At the r²SCAN level, YZrSb (yttrium zirconium antimonide) (space group I4/mmm) shows a unit-cell edge length a of 4.276 Å, a unit-cell parameter c of 16.66 Å, a ρ of 6.585 g cm⁻³, a mean nearest-neighbour distance of 3.070 Å and a mean separation ⟨d⟩ between zirconium and its 8 closest neighbors of 3.049 Å. As measured, it has a = 4.245 Å (powder X-ray diffraction). According to LDA, CoPdNi2 (space group R3m) (-1.2% biaxial strain in the (0001) plane) has a net magnetic moment μ of 0.81 Bohr magnetons per atom. According to r²SCAN, Si3Ge3N8 (space group R-3m) (remark: without LO-TO splitting) has a highest Γ-point phonon frequency of 928 1/cm. At the GGA-PBEsol level, MoNb2AlC2 (molybdenum niobium aluminum carbide) (space group P3m1) shows a volume of 12.9 Å³/atom. At the HSE06+BSE level, SrHfO3 (space group Cmcm) (+3% biaxial strain in the (010) plane, other dimensions held) shows a n(589 nm) with excitonic effects of 2.113. According to r²SCAN, Fr2RbH3 (francium rubidium hydride) (space group I4/mmm) has a lowest Γ-point phonon frequency excluding acoustic modes (imaginary reported as negative) of 23.66 1/cm, a mean high-frequency relative permittivity of 3.028, an orientationally averaged refractive index in the long-wavelength limit of 1.740 and a linear birefringence (e-ray index minus o-ray index) of -0.012. According to GGA-PBEsol, HfZr3Mo6Cr2 intermetallic (space group R3m) has a longitudinal sound velocity vl (polycrystalline) of 5.555 km s⁻¹, a polycrystalline shear wave velocity of 2.597 km s⁻¹ and a Debye temperature derived from elastic moduli of 339.0 K. According to TM, cubic CaGeO3 perovskite (space group Pm-3m) has a volume of 10.6 Å³/atom. As measured, CaGeO3 (Pnma) has a volume of 10.32 Å³/atom (diffraction). According to evGW0@r2SCAN, Sc6InN7 (scandium indium nitride) (space group R-3) has a calculated lowest direct bandgap of 2.603 eV. According to GGA-PBEsol, CaZrN2 (space group R-3m) (at 1.5 GPa) (remark: without LO-TO splitting) has a highest Γ-point phonon frequency of 609 1/cm. At the GGA-PBEsol level, Mg2Cd2S3Se (space group Cm) shows a formation enthalpy of -0.99 eV per atom. At the HISS level, PdInSn (space group P63mc) shows a calculated bandgap energy of 0.00 eV.